DFT results

| compound | symmetry | case | functional | remark | result | experimental value |
|---|---|---|---|---|---|---|
| Cs2GeCl6 (caesium hexachlorogermanate) | Fm-3m, no. 225 | - | HSE06 | doubtful | calculated largest gap near E_F 3.524 eV | - |
| Ta3Ti | Fm-3m | - | PBE | - | cell parameter a 6.599 Å; D_calc 13.66 g cm⁻³; average nearest-neighbor distance 2.857 Å; shortest nearest-neighbor distance 2.857 Å | - |
| La2ReO5 | P4/n, no. 85 | neutral Li_i, vs. pure elements, 32 atoms/cell | r2SCAN | doubtful: it includes the strain energy of another functional's geometry | E_form -0.2 eV | - |
| SiGe | P-3m1, no. 164 | (11-20)-oriented surface, H-terminated 4.0 Å slab | HSE06 | - | IP 6.0 eV | - |
| Nd2O2Te (neodymium oxytelluride) | I4/mmm, no. 139 | (101)-oriented surface, 3.8 Å thick layer | PBEsol | - | IP 3.0 eV | - |
| TiCrN2 | P4/mmm, no. 123 | - | rSCAN | - | DOS near E_F (about ±0.4 eV) 0.311 states/eV per atom; spin polarization near the Fermi level -18.52 %; max. atomic spin moment m_s 2.662 μ_B | - |
| cubic zirconium(III) nitride | - | - | PBEsol | - | V/N 12 A^3/atom | volume 11.99 Å³/atom (diffraction) |
| TiGeSi | Fdd2 | (100) surface, 7.3 Å film | PBEsol | - | surface formation energy 2.1 J m-2 | - |
| ZnTe (zinc telluride) | - | - | HSE06@PBE | - | calculated largest gap near E_F 1.985 eV; calculated occupied-unoccupied gap 1.985 eV | band gap 2.3 eV (bulk) |
| MnBiSbTe4 | - | neutral Te vacancy (next to 3 Mn and 3 Sb) in a sheet, 28-atom cell | PBEsol | - | thickness excluding van der Waals radii 10.72 Å; average nearest-neighbor outward relaxation at the defect site -0.037 Å; maximum change in position of a host atom 0.378 Å | - |
| YSc2N3 | P-3m1, no. 164 | - | PBEsol | - | cell parameter a 3.256 Å; lattice constant c 7.974 Å | - |
| ThCr2Si2-type SrCo2P2 | I4/mmm | (101) surface, 7.1 Å film | PBEsol | - | E_vac − E_F 4.2 eV | - |